Calculations on MgTe (P42/mnm) (+0.5% uniaxial strain along [100]) with HSE06 (remark: doubtful: the k-points may have missed a band edge, or a crossing of bands) yield a theoretical energy gap of 3.28 eV. Experimentally, unstrained MgTe (F-43m) has a band gap of 3.5 eV (quoted in the Experimental column of Table 1).
With MS2, we obtain for L12 Pt3In (Pm-3m) a theoretical energy gap of 0.00 eV. Experimentally, it has a band gap of 0 eV (Cu3Au type, a metal, no gap).